First-principles data

β-molybdenum monoboride (space group Cmcm) by GGA-PBEsol (remark: without LO-TO splitting) => highest zone-center phonon frequency 702 cm-1
TiNi2Sn (space group Fm-3m) by GGA-PBEsol (remark: without LO-TO splitting) => highest zone-center phonon frequency 217 cm-1
Ti₂HfC₂N (space group I4mm) by PET-OMat-S (machine-learned potential) (remark: without LO-TO splitting) => highest zone-center phonon frequency 674 cm-1
TiWMoNi (space group F-43m) by PET-OMat-S (machine-learned potential) (remark: without LO-TO splitting) => highest zone-center phonon frequency 248 cm-1
TaIrNiAl (space group P4mm) by r2SCAN meta-GGA (remark: without LO-TO splitting) => highest zone-center phonon frequency 345 cm-1
Mo₃NbN₄ (space group P4/mmm) by PET-OMat-S (machine-learned potential) (remark: without LO-TO splitting) => highest zone-center phonon frequency 536 cm-1
AlB2-type ScB2 (space group P6/mmm) by GGA-PBEsol (remark: without LO-TO splitting) => highest zone-center phonon frequency 768 cm-1
ordered In₀.₅Sc₀.₅N (space group P3m1) by PET-OMat-S (machine-learned potential) (remark: without LO-TO splitting) => highest zone-center phonon frequency 557 cm-1
CdAs₂O₆ (cadmium metaarsenate) (space group P-31m) by GGA-PBEsol (remark: without LO-TO splitting) => highest zone-center phonon frequency 723 cm-1
HfZrCSi (space group P4/mmm) by GGA-PBEsol (remark: without LO-TO splitting) => highest zone-center phonon frequency 476 cm-1
CsCaH₃ (cesium calcium hydride) (space group Pm-3m) by GGA-PBEsol (remark: without LO-TO splitting) => highest zone-center phonon frequency 1047 cm-1
zircon-type LuPO4 (space group I41/amd), at 6 GPa by GGA-PBEsol (remark: without LO-TO splitting) => highest zone-center phonon frequency 1074 cm-1; vs measured: LuPO4 (I41/amd) at ambient pressure: highest zone-centre phonon = 1067 cm⁻¹ (295 K, micro-Raman)